First-principles data

Formula & Symmetry & Case & Theory & Result & experimental value \\
\hline
PdPtZn2 & P4/mmm & - & PBEsol & resistivity at 300 K 4 μΩ cm & - \\
CuSr$_2$SbI$_2$ & R3m, No. 160 & - & r2SCAN+rVV10 & calculated Kane energy of the transition across the least direct gap 8.37 eV & - \\
Au$_3$NbSe$_4$ (gold niobium selenide) & P$\bar{4}$3m, No. 215 & - & DD-r2SCANH with spin-orbit coupling & excess of the least direct gap over the band gap by DD-r2SCANH 0.25 eV & - \\
Ba$_2$PbZrO$_6$ (barium lead zirconium oxide) & P4/nbm, No. 125 & - & r2SCAN & volume 15 Å³ per atom & - \\
CsK4LiSb2 & P63/mmc & - & r2SCAN+rVV10 with independent particles and HSE06's gap & electronic permittivity by independent particles 5.95; spread of the onset of absorption between polarisations 0.06 eV; absorption coefficient at 589 nm 10.84 per μm & - \\
Zr2I3Cl & Pmn21 & - & HSE06 with spin-orbit coupling & calculated band gap 0.8 eV & - \\
KSbP$_2$O$_8$ & R$\bar{3}$, No. 148 & temperature: 300, mass of: K, mass: 7.0 & Boltzmann equation in r2SCAN, with K's mass set to 7 & share of the lattice thermal conductivity that is tunnelling between modes at 300 K by the Boltzmann equation in r2SCAN, with one element's mass changed 9 %; share of the heat-carrying phonons' scattering that is by four-phonon collisions at 300 K by the Boltzmann equation in r2SCAN, with one element's mass changed 21 %; free path beyond which half of the heat is carried at 300 K by the Boltzmann equation in r2SCAN, with one element's mass changed 18.1 nm & - \\
LaTiNbO6 & Cc & - & r2SCAN & electronic permittivity by r2SCAN 4.71 & - \\
Sb$_2$O$_3$ & Pnma, No. 62 & - & r2SCAN & energy above competing phases 14 meV/atom & - \\
TmNi2In & P63/mmc & no spin & r2SCAN & formation energy -0.4 eV per atom & - \\
cubic double perovskite BiYBa$_2$O$_6$ & - & - & r2SCAN & net magnetic moment 0.0 μB per atom & - \\
Rb4V2O7 & P-3m1 & - & r2SCAN & net magnetic moment 0.0 μB per atom & - \\
Ba$_4$NaB$_3$N$_6$ & Im$\bar{3}$m, No. 229 & - & r2SCAN & density 4.62 g/cm³; energy above competing phases -39 meV/atom; cohesive energy 5.22 eV/atom & density = 4.61 g/cm³ (cubic, calculated from X-ray cell) \\
ThIr3B & Pm-3m & - & r2SCAN & net magnetic moment 0.0 μB per atom & - \\
intermetallic LiPt$_2$Zn & P4/mmm, No. 123 & - & phonons alone in r2SCAN, at 300 K & mean free path of electrons at 300 K in r2SCAN 32.5 nm & - \\
In2ONCl & R-3m & - & r2SCAN+rVV10 & density-of-states mass of the electrons 0.24 mₑ; electron mass in the lightest direction 0.24 mₑ; electron mass in the heaviest direction 0.29 mₑ; electrons' distance to the next band at their edge 1.63 eV; density-of-states mass of the holes 5.08 mₑ; hole mass in the lightest direction 1.45 mₑ & - \\
NiSiSe & Pca2$_1$, No. 29 & - & DD-r2SCANH with spin-orbit coupling & excess of the least direct gap over the band gap by DD-r2SCANH 0.39 eV & - \\
Mo3Sb7 & Im-3m & - & PBEsol, Reuss's bound at 300 K & Reuss bulk modulus at 300 K by PBEsol 117.4 GPa & bulk modulus = 117 GPa (300 K, resonant ultrasound spectroscopy) \\
ZnAl2SiP4 & Pmn21 & - & r2SCAN & electronic permittivity 8.32 & - \\
Rb$_2$TeBr$_4$ & P4/mmm, No. 123 & - & r2SCAN & electronic permittivity 3.23 & - \\
LiNbS$_2$ (lithium niobium sulfide) & R3m, No. 160 & - & r2SCAN & formation energy -1.5 eV per atom & - \\
Mo$_4$Ni$_3$Al$_5$B$_4$ (molybdenum nickel aluminum boride) & Pmm2, No. 25 & - & r2SCAN & density 6.64 g/cm³; energy above competing phases 57 meV/atom; cohesive energy 5.47 eV/atom; states at Fermi level 0.32 per eV per atom & - \\
BeMgSi$_2$C$_3$ & P6$_3$/mmc, No. 194 & - & r2SCAN & calculated band gap 1.9 eV & - \\
BiInSe (bismuth indium selenide) & R$\bar{3}$m, No. 166 & - & r2SCAN & net magnetic moment 0.0 μB per atom & - \\
Ba3Ga2N4 & Pnna & gap: HSE06, wavelength: 589, thickness: 500 & r2SCAN with independent particles and HSE06's gap & spread of the onset of absorption between polarisations 0.18 eV; absorption coefficient at 589 nm 0.00 per μm; limiting solar efficiency of a film 500 nm thick 5.2 %; electronic permittivity by independent particles 5.99 & - \\
NaAsTe$_2$ & Cc, No. 9 & - & G0W0 with spin-orbit coupling & calculated band gap 1.1 eV & - \\
Zr$_3$NbBe$_3$Si$_3$ (zirconium niobium beryllium silicide) & Amm2, No. 38 & - & a learned potential, on a structure that the potential relaxed and DFT didn't & volume by a learned potential, on a structure that it relaxed and DFT didn't 14.76 Å³ per atom; formation energy by a learned potential, on a structure that it relaxed and DFT didn't -0.704 eV per atom; energy above rivals by a learned potential, on a structure that it relaxed and DFT didn't 15 meV per atom & - \\
NbO$_5$As & P4/n, No. 85 & - & r2SCAN & static dielectric constant 13 & - \\
perovskite BaZrS3 & Pnma & - & r2SCAN+rVV10 & mean mass of the heavier carrier 1.69 mₑ & - \\
CsAgF$_6$ (cesium silver fluoride) & R$\bar{3}$, No. 148 & - & r2SCAN+rVV10 & density 4.45 g/cm³; energy above competing phases -39 meV/atom; cohesive energy 2.72 eV/atom & - \\
RbBi$_2$F$_7$ (rubidium bismuth fluoride) & Cmmm, No. 65 & - & r2SCAN & density 5.54 g/cm³; cohesive energy 3.83 eV/atom & - \\
scheelite-type PbWO4 & I41/a & - & HSE06 & calculated least direct gap 4.44 eV & optical gap = 4.3 eV (exciton peak from polarized reflectivity) \\